DFT results

We ran HSE06 on ZrSiC2 [P3m1, No. 156] (pressure: 5 GPa) and found that its calculated direct band gap is 1.403 eV.

When CaY3Pt4Mg2 [C2] is calculated with GAM, the formation energy is -0.7 eV per atom.

When CaIn2TiO6 [R3] (at 9 GPa) is calculated with PBEsol, the lowest Γ-point phonon frequency excluding acoustic modes (imaginary reported as negative) is 132.3 1/cm, the mean electronic dielectric constant ε∞ is 4.990, the direction-averaged n(0) is 2.234 and the birefringence (ne − no) is -0.100.

We ran PBEsol on CsK2Rb2F5 [C2/m] and found that its formation energy is -2.7 eV per atom.

We ran PET-OMat-S+D3(BJ) (machine-learned potential) on MgAs2 [I4_122, No. 98] and found that its volume per atom is 23 Å^3/atom.

We ran LDA on B20 MnSi [P2_13, No. 198] (+1.5% equibiaxial strain in (001)) and found that its mean density of states in a window of roughly ±0.2 eV centred on EF is 0.884 states/eV per atom, its DOS spin polarization near EF is 5.52 % and its maximum spin magnetic moment on a single atom is 1.799 μB. As measured, unstrained MnSi (cubic B20, P213) has an ordered moment of 0.4 μB (for Mn, helimagnetic ordered state).

We ran PBEsol on fluorite CeO2 (+0.75% uniaxial strain parallel to [001]) and found that its lowest Γ-point phonon frequency excluding acoustic modes (imaginary reported as negative) is 276.4 1/cm.

When SrCu2 [I4_1/amd, No. 141] is calculated with HSE06, the formation energy is -0.1 eV per atom.

We ran CHGNet 0.3.0 (machine-learned potential) on PbSnTe2 [R3m, No. 160] (-2.4% uniaxial strain parallel to [1-100]) and found that its ΔE vs. the undeformed cell is -0.166 meV per atom and its σ (uniaxial, tension positive) is -0.234 GPa.

We ran PBEsol on cubic Laves phase NbCr2 (-1.2% uniaxial strain parallel to [110]) and found that its mean density of states in a window of roughly ±0.2 eV centred on EF is 1.155 states/eV per atom, its ΔE vs. the undeformed cell is 1.151 meV per atom and its σ (uniaxial, tension positive) is -2.313 GPa.

When Zn2Si [Immm] is calculated with HSE06 (remark: without LO-TO splitting), the highest Γ-point phonon frequency is 162 1/cm.

When Na2LiSb [P6_3/mmc, No. 194] is calculated with HSE06, the volume per atom is 26 Å^3/atom.

We ran PBEsol on Na2PtS2 [Cmc2_1, No. 36] and found that its calculated energy gap is 1.1 eV.

We ran PBEsol+U on Gd2ScInO [P4/mmm, No. 123] (remark: not the ground state) and found that its net spin moment is 3.0 μB/atom.

We ran PET-OMat-S+D3(BJ) (machine-learned potential) on NS [P2_1/c, No. 14] (pressure: 6 GPa) (remark: doubtful: a label or description may not fit the structure that was computed) and found that its lowest Γ-point phonon frequency excluding acoustic modes (imaginary reported as negative) is 139.1 1/cm.

When MnSn [P2_13, No. 198] (with the lattice vectors of MnGe) is calculated with r2SCAN, the lowest Γ-point phonon frequency excluding acoustic modes (imaginary reported as negative) is 126.7 1/cm.

We ran PBEsol on MgPbSe2 [P-3m1] and found that its directionally averaged hole effective mass (harmonic mean) is 0.243 m0, its arithmetic mean of the Voigt and Reuss shear moduli is 29.49 GPa, its modulus of elasticity (Hill average) is 75.65 GPa, its elastic stiffness c11 is 89.26 GPa and its elastic stiffness c12 is 38.18 GPa.

When rhombohedral Bi2Te3 (-1.2% uniaxial strain parallel to [1-100]) is calculated with r2SCAN+D4, the calculated energy gap is 0.8 eV. Experimentally, unstrained Bi2Te3 (trigonal, R-3m) has a band gap of 0.13 eV.

When Cd2PtAg [P4/mmm, No. 123] is calculated with LAK, the calculated energy gap is 0.0 eV.

We ran PBEsol+SOC on Mn2CoNi9 [P-3m1, No. 164] and found that its mean density of states in a window of roughly ±0.4 eV centred on EF is 1.143 states/eV per atom, its maximum spin magnetic moment on a single atom is 3.278 μB and its maximum on-site orbital magnetic moment (absolute value) is 0.088 μB.

When KBiSe2 [R3m, No. 160] (pressure: 4.5 GPa) is calculated with PBEsol, the ε(0) is 24.

When MgCo [P4/mmm, No. 123] is calculated with SCAN, the volume per atom is 14 Å^3/atom. As measured, MgCo (Fd-3m) has a volume of 15.57 Å³/atom (diffraction).

We ran LDA on Ta2NiIrPt2Zn2 [C222, No. 21] and found that its volume per atom is 14 Å^3/atom.

We ran PBEsol on K5InO4 [P2/m, No. 10] and found that its lowest Γ-point phonon frequency excluding acoustic modes (imaginary reported as negative) is -79.57 1/cm.

We ran PBEsol on CaTaGe [P4/nmm, No. 129] and found that its volume per atom is 21 Å^3/atom.

We ran PET-OMAD-S (machine-learned potential) on Pb3As4 [P-43m, No. 215] and found that its volume per atom is 28 Å^3/atom.

When KTlCu4Nb2S8 [Pm, No. 6] (+1% equibiaxial strain in (100)) is calculated with r2SCAN, the distance from Nb to its farthest first-shell neighbor is 2.333 Å and the ε⊥ (normal to the (100) plane) is -0.340 %.

We ran BEEF-vdW on TaNb6Au [Pm-3, No. 200] (remark: doubtful: the average over energy may be far from the value at the Fermi level itself, and can even change the other way) and found that its mean density of states in a window of roughly ±0.2 eV centred on EF is 1.386 states/eV per atom.

When TiMo3CN3 [Pm-3m, No. 221] is calculated with LAK, the mean density of states in a window of roughly ±0.2 eV centred on EF is 0.598 states/eV per atom.

We ran LAK on Ti2FeIr2PdAl2 [P-4m2, No. 115] (-1% equibiaxial strain in (001)) and found that its net spin moment is 0.1 μB/atom.

We ran LDA on TaCuPtPd [I-4m2, No. 119] and found that its volume per atom is 14 Å^3/atom.

When CsCoS2 [Immm, No. 71] (-2.4% uniaxial strain parallel to [001]) is calculated with HSE06, the maximum spin magnetic moment on a single atom is 2.750 μB, the ΔE vs. the undeformed cell is 1.032 meV per atom and the σ (uniaxial, tension positive) is -0.461 GPa.